Simulation summary

Compound; Symmetry; Case; Method; Remark; Result; experiment
B2NSb; P3m1; -; HSE06; -; calculated band gap 0.00 eV; -
anti-NiAs-type niobium nitride(10-10) surface; -; t_film = 10.3 Å; PBEsol; -; work function 3.15 eV; NbN (phase not stated): work function 3.92 eV
Al3As3GaSb(010) surface; Cm, #8; t_film = 8.1 Å; LDA; -; surface energy 0.79 J/m²; -
Cu3Pt(111) surface; Pm-3m, #221; t_film = 8.6 Å; PET-OMAD-S (machine-learned potential); -; surface energy 1.63 J/m²; -
S2ScTl; P6_3/mmc, #194; N at the S position, 1/16 substitution; LAK; -; "calculated widest gap near the Fermi level 1.355 eV; calculated gap between filled and empty levels 0.000 eV"; undoped S2ScTl (P63/mmc): band gap 1.51 eV (optical)
MoGeSi; I4mm; (110) surface, 4.6 Å film; PBEsol; -; surface energy 2.11 J/m²; -
δ-Ni3Ta(100) surface; -; t_film = 8.4 Å; PBEsol; -; density of states within about 0.2 eV of the Fermi level 0.670 states/eV per atom; -
Al2As4In3P; Cm, #8; Cd at the Al position (site 2 of 2), 1/6 substitution; LDA; doubtful: it includes the strain energy of another functional's geometry; substitution energy 1.23 eV; -
GeS4Sb2; R3m, #160; neutral antisite Ge on the Sb sublattice (site 1 of 2), pure-element reservoirs, 28-atom supercell; r2SCAN+rVV10; -; formation energy -0.06 eV; -
4H-germanium(10-10) surface; -; 6.9-Å-thick slab passivated with hydrogen; r2SCAN; -; "distance between the film's outermost nuclei other than H 5.648 Å; shortest distance between two atoms other than H 2.437 Å"; -
CoRu(001) surface; Cmcm, #63; t_film = 11.7 Å; r2SCAN+rVV10; -; "density of states within about 0.2 eV of the Fermi level 1.255 states/eV per atom; spin polarisation near the Fermi level -7.10 %; largest spin moment on one atom 1.856 μB"; -
F3H5Mg2Zn2; Cm, #8; -; PBE; -; "mean distance from F to its 3 nearest neighbours 2.069 Å; mean distance from H to its 3 nearest neighbours 1.920 Å"; -